{"compound": "γ′-Ni3Al", "space_group": "Pm-3m", "method": "SOGGA", "volume [Å³/atom]": 10.8}
{"compound": "Bi2O2Se", "space_group": "I4/mmm", "system": "+1.5% biaxial strain in the (110) plane", "expt.": "unstrained Bi2O2Se (I4/mmm): volume = 18.49 Å³/atom (diffraction)", "method": "r²SCAN", "volume [Å³/atom]": 19.1}
{"compound": "La4SnPb3O4", "space_group": "I4mm, tetragonal", "method": "r²SCAN", "volume [Å³/atom]": 24.1}
{"compound": "Ti2Sn", "space_group": "P63/mmc", "system": "+3% biaxial strain in the (0001) plane", "expt.": "unstrained Ti2Sn (P63/mmc): volume = 17.81 Å³/atom (diffraction)", "method": "HSE12", "volume [Å³/atom]": 18.7}
{"compound": "CsMgAuS2", "space_group": "Cmme, orthorhombic", "method": "GGA-PBEsol", "volume [Å³/atom]": 26.2}
{"compound": "TiMo3S2Se6", "space_group": "P3m1, trigonal", "system": "(0001)-plane biaxial strain: -4.5%", "method": "GFN1-xTB (tight binding)", "remark": "doubtful: it relaxed to a cell whose proportions differ from the given one's by over 8%", "volume [Å³/atom]": 18.0}
{"compound": "CsHgBiBr3Cl3", "space_group": "P1", "method": "r²SCAN", "volume [Å³/atom]": 39.7}
{"compound": "SrAg2Se2", "space_group": "R-3m, rhombohedral", "method": "GGA-PBEsol", "volume [Å³/atom]": 23.0}
{"compound": "Na3Ag2AuF6", "space_group": "C2/m, monoclinic", "system": "(001)-plane biaxial strain: +0.8%", "method": "rev-vdW-DF2", "volume [Å³/atom]": 15.8}
{"compound": "BeCu2SnS4", "space_group": "I-42m, tetragonal", "method": "PBE0-1/3", "volume [Å³/atom]": 18.4}
{"compound": "tungsten digermanide", "space_group": "I4/mmm, tetragonal", "system": "+1.5% uniaxial strain parallel to [100]", "method": "GGA-PBEsol", "volume [Å³/atom]": 15.0}
{"compound": "HfZrSnS6", "space_group": "Cm, monoclinic", "system": "(001)-plane biaxial strain: -1%", "method": "vdW-DF3-opt1", "volume [Å³/atom]": 22.1}
{"compound": "PdAuSn4", "space_group": "P4/mmm", "method": "HISS+SOC", "volume [Å³/atom]": 23.6}
{"compound": "Ca4S3Se", "space_group": "P4/mmm, tetragonal", "method": "HISS", "volume [Å³/atom]": 23.9}
{"compound": "ZnInAlSe4", "space_group": "I-4, tetragonal", "method": "r²SCAN", "volume [Å³/atom]": 26.0}
{"compound": "LuZrPSe", "space_group": "R3m", "method": "GGA-PBEsol", "volume [Å³/atom]": 19.9}
{"compound": "BaAuAs2", "space_group": "Cmcm, orthorhombic", "method": "GGA-PBEsol", "volume [Å³/atom]": 24.2}
{"compound": "TiGaO3", "space_group": "R-3, rhombohedral", "method": "GGA-PBEsol", "volume [Å³/atom]": 10.1}
{"compound": "TiAu2", "space_group": "I4/mmm, tetragonal", "expt.": "volume = 16.74 Å³/atom (diffraction)", "method": "vdW-DF-cx", "volume [Å³/atom]": 16.6}
{"compound": "MgAuGaSe3", "space_group": "Cm, monoclinic", "method": "GGA-PBEsol", "volume [Å³/atom]": 24.8}
{"compound": "zinc(II) oxide", "space_group": "F-43m, cubic", "system": "+3% uniaxial strain parallel to [001]", "expt.": "unstrained ZnO (P63mc): volume = 11.90 Å³/atom (298 K, diffraction)", "method": "PBEsol+D3", "volume [Å³/atom]": 11.7}
{"compound": "AgTaCl6", "space_group": "R-3", "system": "+0.75% biaxial strain in the (0001) plane", "method": "PET-OMAD-S+D3(BJ) (machine-learned potential)", "volume [Å³/atom]": 22.8}
{"compound": "CaLaZn", "space_group": "I4mm, tetragonal", "method": "r²SCAN+SOC", "volume [Å³/atom]": 30.6}
{"compound": "CaMgYZn", "space_group": "P4mm, tetragonal", "method": "SOGGA", "volume [Å³/atom]": 25.4}
{"compound": "B2 cobalt monosilicide", "method": "GGA-PBEsol", "volume [Å³/atom]": 10.4}
{"compound": "BaSrBiBr", "space_group": "R-3m", "method": "HSE", "volume [Å³/atom]": 42.4}
{"compound": "Sn7GeAs8Se8", "space_group": "P2, monoclinic", "method": "PET-OMat-S+D3(BJ) (machine-learned potential)", "volume [Å³/atom]": 27.9}
{"compound": "HgMnSSe", "space_group": "Cm", "method": "GGA-PBEsol", "remark": "not the ground state", "volume [Å³/atom]": 24.6}
{"compound": "Cs2Ag2TiS4", "space_group": "C222, orthorhombic", "expt.": "Cs2Ag2TiS4 (P42/mcm): volume = 27.35 Å³/atom (153 K, diffraction)", "method": "WC", "volume [Å³/atom]": 26.8}
{"compound": "SnSb2S2Te2", "space_group": "R3m, rhombohedral", "system": "+1.6% uniaxial strain parallel to [1-100]", "method": "rVV10", "volume [Å³/atom]": 29.7}
{"compound": "InGa3P2As2", "space_group": "Cm, monoclinic", "method": "GAM", "volume [Å³/atom]": 24.1}
{"compound": "stannic oxide", "space_group": "Cc, monoclinic", "expt.": "SnO2 (P42/mnm): volume = 11.91 Å³/atom (diffraction)", "method": "r²SCAN", "volume [Å³/atom]": 22.4}